Simulation summary

HfScIr2 (Pm-3m, #221) / MACE-MPA-0 (machine-learned potential) / volume: 17 Å³ per atom
SrRu2O6 (P-31m) / PET-OMAD-S+D3(BJ) (machine-learned potential) / volume: 13 Å³ per atom
K4Li2AlGaP4 (I222), at 2 GPa / hybrid DFT (HSE06) / volume: 22 Å³ per atom
Mg4ZnS5 (R3m, #160), +0.75% [11-20] uniaxial strain / hybrid DFT (HSE06) / volume: 22 Å³ per atom
NiAgCu5 (R3m), -1% biaxial strain in the (0001) plane / SevenNet-l3i5 (machine-learned potential) / volume: 13 Å³ per atom
Mg2CdZnTe4 (I-42m), +2% biaxial strain in the (001) plane / DFT (PBEsol) / volume: 33 Å³ per atom
CuInBr4 (C2/m, #12), (100) in-plane biaxial strain of -1.2% / r²SCAN+D3(BJ) / volume: 26 Å³ per atom
cinnabar (HgS) / vdW-DF / volume: 24 Å³ per atom [expt.: volume 23.55 Å³/atom (diffraction)]
In3Al2As2Sb3 (R3m, #160), (0001) in-plane biaxial strain of -3% / PET-OMAD-S (machine-learned potential) / volume: 28 Å³ per atom
Mg5S3Te2 (Immm, #71) / DFT (r2SCAN) / volume: 21 Å³ per atom
USn (R-3m, #166) / DFT (LDA) / volume: 22 Å³ per atom
Zn3SeTe2 (C222, #21) / MACE-MPA-0 (machine-learned potential) / volume: 25 Å³ per atom
InAl3P2SbAs (Cm, #8), (100) in-plane biaxial strain of +2% / hybrid DFT (HSE06) / volume: 25 Å³ per atom
Ti5Al2CN2 (R-3m, #166) / MACE-MPA-0 (machine-learned potential) / volume: 13 Å³ per atom
rock-salt VN, under 16 GPa / DFT (r2SCAN) / volume: 8 Å³ per atom [expt.: VN (Fm-3m) at ambient pressure: volume 8.79 Å³/atom (diffraction)]
NiOBr (Pmmn, #59) / rVV10 / volume: 16 Å³ per atom
Co2Ru2GeSi (P4mm) / HISS (remark: doubtful: the cell isn't fully relaxed) / volume: 16 Å³ per atom
AgCu2 (Cmcm) / DFT (r2SCAN) / volume: 13 Å³ per atom
In3Al2P2Sb3 (R3m), -1.2% uniaxial strain along [1-100] / SOGGA / volume: 28 Å³ per atom
Ti5Ni3Pd3Al (Imm2, #44), under 12 GPa / DFT (r2SCAN) / volume: 13 Å³ per atom
Ba4SiGe3 (Cm), -0.8% uniaxial strain along [010] / DFT (PBEsol) / volume: 31 Å³ per atom
La2RhPdB2N2 (P-4m2, #115) / r²SCAN+D3(BJ)-ATM / volume: 14 Å³ per atom
WIrO4 (Cmmm, #65), (100) in-plane biaxial strain of +1% / DFT (LDA) / volume: 11 Å³ per atom
alpha-MoB2 / WC / volume: 9 Å³ per atom [expt.: volume 8.27 Å³/atom (diffraction)]
RbZn2Br5 (C2, #5) / hybrid DFT (HSE06) / volume: 35 Å³ per atom
MgAuF5 (P-1, #2) / DFT (r2SCAN) / volume: 13 Å³ per atom
Ni3AlS4 (I-42m, #121) / DFT (r2SCAN) / volume: 17 Å³ per atom
TiMo3Si2C6 (P3m1, #156) / DFT (r2SCAN) / volume: 12 Å³ per atom
Fe2Pd2Ni5 (C2/m, #12), (010) in-plane biaxial strain of +1.5% / EAM (force field) / volume: 12 Å³ per atom
C8H6N2O2Se4 (P-1, #2), (100) in-plane biaxial strain of +1.6% / r²SCAN+D3(BJ) / volume: 13 Å³ per atom
NiB2SiO6 (R-3, #148) / CHGNet 0.3.0 (machine-learned potential) / volume: 8 Å³ per atom
α-BeCl2 (Ibam) / r²SCAN+D3(BJ) / volume: 22 Å³ per atom [expt.: volume 22.58 Å³/atom (diffraction)]